Calculated properties

According to HSE06, a thin film exposing the (110) face of NbPdZn2 (with a thickness of about 8 Å, orientation given in the ordered crystal's own axes) has a calculated band gap of 0.00 eV. At the PET-MAD-S 1.6+D3(BJ) (machine-learned potential) level, ScPoBr [Pmmn, no. 59] (remark: without LO-TO splitting) shows a top zone-centre optical mode of 255 cm⁻¹. According to PBEsol, the (11-20) face of Sc2SbS [R3m, no. 160] (t_film = 3.7 Å) has an average DOS within approximately ±0.2 eV of the Fermi level of 0.644 states/eV per atom. At the PET-OMat-S (machine-learned potential) level, neutral B in an interstitial position in Sc2ZrGa9 [P4/mmm, no. 123] (48-atom supercell, elemental reference states) shows a formation enthalpy of 1.81 eV. At the PBEsol level, Fe4CoPdNi2 [I4mm] shows a polycrystalline transverse sound velocity of 3.124 km/s and a Debye characteristic temperature from elastic data of 462.2 K. At the PBEsol level, the (0001) face of Ti6Al2O [P-3m1, no. 164] (t_film = 13.9 Å) shows a γ_surf of 2.39 J m⁻². According to rMS-RPBEl, Au replacing Pt in SrCaPtAl [R3m, no. 160] (25% Au-doped) has an average DOS within approximately ±0.4 eV of the Fermi level of 0.780 states/eV per atom. According to PBEsol, the (001) face of Nb2Sn [I4/mmm, no. 139] (t_film = 13.6 Å) has a γ_surf of 3.35 J m⁻². According to r2SCAN+D3(BJ), a freestanding sheet of Pt3TaTeSe7 [Pm, no. 6] (layer count 1) has a mean nearest-neighbor separation of 2.518 Å, a thickness t measured between outermost atomic centres of 3.485 Å, an a of 3.676 Å and a b lattice parameter of 12.49 Å. At the HSE06 level, CsRb2ScF6 [Fm-3m] shows a calculated band gap of 7.69 eV. At the PBEsol level, the (110) surface of SnSe [I4/m] (12.1 Å film) shows an ionization energy of 5.26 eV. Experimentally, SnSe (orthorhombic (GeS-type, Pnma)) has an ionisation energy of 4.92 eV ((100) face, XPS secondary cut-off). At the PBEsol level, C replacing B in Mg2BeRh5B2 [P4/mbm, no. 127] (1 in every 8 substituted) shows an a of 9.111 Å, a c lattice constant of 2.847 Å, a ⟨d_NN⟩ (dopant site, 6-fold coordination) of 2.119 Å and a per-atom volume change ΔV/V_0 of -0.201 %. At the PBEsol level, RuCo4Si5 [P4/mmm] shows a compression modulus of 245 GPa. According to PBEsol, HfZr2Ni4Ge2Si2 [Immm, no. 71] has an atomic volume of 14.2 Å3/atom. At the r2SCAN level, ZrTi3Ni4Ge4 [P-43m, no. 215] shows an atomic volume of 15.3 Å3/atom. At the vdW-DF3-opt1 level, a freestanding sheet of Nb2Te [P4/nmm, no. 129] (2 layers thick) shows a work function φ of 4.01 eV. At the GW (G₀W₀@r2SCAN) level, the (110) surface of SrCaSi [F-43m] (5.2 Å film) shows a calculated band gap of 1.16 eV. According to HSE06, GaSb has a calculated largest spacing between adjacent energy levels near the Fermi level of 0.880 eV and a calculated energy gap between occupied and unoccupied states of 0.880 eV. When GaSb (F-43m) is measured, the band gap is 0.73 eV (zinc blende, 300 K, direct). According to r2SCAN, a neutral vacant Ge site in Mn6Ge2P [P-62m, no. 189] (27-site supercell) has an average DOS within approximately ±0.4 eV of the Fermi level of 0.395 states/eV per atom, a spin polarization ratio near the Fermi energy of -43.98 %, a total spin moment m_s of the cell of 56.32 Bohr magnetons and a largest single-site spin moment (m_max) of 3.549 Bohr magnetons. At the PBEsol level, Ti5Co6Ni [Immm, no. 71] shows a compression modulus of 206 GPa. According to PBEsol, the (10-10) surface of La6In2Sb [P-62m] (7.5 Å film) has a work function φ of 3.15 eV. At the PBEsol level, Pb replacing Tl (site 2 of 2) in CoTl2GeO6 [R3, no. 146] (1 in every 8 substituted) shows a largest single-site spin moment (m_max) of 2.617 Bohr magnetons. At the r2SCAN level, Cs7KCd4Pb4 [Cm, no. 8] (close dopant pair) shows a defect pairing energy (negative when pairing is favourable) of 0.051 eV. At the HSE06 level, Li3NbO4 [Pmn21, no. 31] shows a calculated largest spacing between adjacent energy levels near the Fermi level of 7.123 eV and a calculated energy gap between occupied and unoccupied states of 7.123 eV.